Calculated properties

According to hybrid DFT (HSE06), Mo13Nb3 in Amm2 (-2.4% biaxial strain in the (001) plane, other dimensions held) has a calculated band gap of 0.00 eV.

According to PBEsol+DMFT, AuPd7 in Fm-3m has a calculated band gap of 0.00 eV.

When MgSiO3 (enstatite, Pbca) is measured, the band gap is 8.8 eV (300 K, normal-incidence specular reflectance). According to SCAN0, high-pressure clinoenstatite (magnesium metasilicate) in C2/c has a calculated band gap of 7.82 eV.

At the DFT (PBEsol) level, Ag2LiPt9 in P-3m1 (+0.8% biaxial strain in the (0001) plane) shows a calculated band gap of 0.00 eV.

At the PBEsol+D3(BJ) level, BSb in P42/mnm shows a calculated band gap of 0.50 eV.

According to rev-vdW-DF2, V2W2STe7 in P3m1 (-2% biaxial strain in the (0001) plane) has a calculated band gap of 0.00 eV.

At the hybrid DFT (HSE06) level, Zn5SeTe4 in Cm (+3% uniaxial strain along [001], other dimensions held) shows a calculated band gap of 1.90 eV.

According to DFT (r2SCAN), InZnCuSe3 in Cm has a calculated band gap of 0.00 eV.

At the WC level, Cu5Ta in P-62m shows a calculated band gap of 0.00 eV.

According to r2SCAN+rVV10, PtSn2VS8 in P-3m1 (spins alternating (0001) planes) has a calculated band gap of 0.00 eV.

At the MS-PBEl level, GaAl4N2As3 in I-4m2 shows a calculated band gap of 0.00 eV.

According to hybrid DFT (HSE06), AgMn2GaSe4 in I-42m (remark: not the ground state) has a calculated band gap of 1.55 eV.

At the rVV10 level, SnH3BrClF in Pnma shows a calculated band gap of 2.31 eV.

According to DFT (PBEsol), Sn2Hg2AsSb3 in P1 has a calculated band gap of 0.00 eV.

When PtAl2 (Fm-3m) is measured, the band gap is 0 eV (a metal, no gap). According to DFT (r2SCAN), fluorite-type platinum dialuminide has a calculated band gap of 0.00 eV.

At the hybrid DFT (HSE06) level, Al4In2P5Sb in P3m1 (+0.5% biaxial strain in the (10-10) plane) shows a calculated band gap of 0.92 eV.

In the lab, GaTe0.5Se0.5 (alloy, monoclinic, C2/m) shows a band gap of 1.8 eV (nanostructure, photoluminescence). At the evGW0@r2SCAN level, Ga2TeSe in Ima2 (-1.5% biaxial strain in the (001) plane) shows a calculated band gap of 0.62 eV.

According to evGW@r2SCAN, Zn2HgMg3S6 in Cm has a calculated band gap of 3.66 eV.

According to DFT (PBEsol), ZnTiF6 in Fm-3m has a calculated band gap of 4.34 eV.

At the r2SCAN+D3(BJ) level, Sn3S2Se4 in P-3m1 (P-3m1 order with 33% unlike pairs) shows a calculated band gap of 0.89 eV.

In the lab, CuGe2P3 (phase not stated) shows a band gap of 0.9 eV (298 K). At the DFT (PBEsol) level, CuGe2P3 in Cc shows a calculated band gap of 0.00 eV.

According to DFT (LDA), FePtSe in P-3m1 (on the lattice of FeNiSe) has a calculated band gap of 0.00 eV.

According to HSE06+D3, C6H4F8N2O6 in P-1 (+0.8% biaxial strain in the (100) plane) has a calculated band gap of 6.36 eV.

At the sX-LDA level, RbNaPb2P2 in P3m1 shows a calculated band gap of 0.51 eV.

At the LDA (VWN) level, LaFCl2 in P6_3/mmc (+0.8% biaxial strain in the (0001) plane) shows a calculated band gap of 3.94 eV.

According to BEEF-vdW, CuAu2Y3Mg3 in P-62m (+1.2% biaxial strain in the (11-20) plane) has a calculated band gap of 0.00 eV.

At the hybrid DFT (HSE06) level, LaY3Ag4O4 in I4mm (+2% biaxial strain in the (100) plane) shows a calculated band gap of 0.00 eV.

According to HSE06+D3(BJ), C2H7N3O2 in P-1 (at 1 GPa) has a calculated band gap of 5.16 eV.

In experiments on SnS (orthorhombic layered, Pnma), the band gap is 1.15 eV (80 K, optical absorption). At the BLYP level, SnS in Imm2 shows a calculated band gap of 0.00 eV.

According to r2SCAN+rVV10, Sn4TeS7 in P3m1 has a calculated band gap of 1.04 eV.

According to DFT (r2SCAN), Mg6Te5Se in C2/m has a calculated band gap of 1.04 eV.

Measurements on MgTe (F-43m) find a band gap of 3.5 eV (quoted in the Experimental column of Table 1). At the hybrid DFT (HSE06) level, zinc-blende magnesium telluride shows a calculated band gap of 3.25 eV.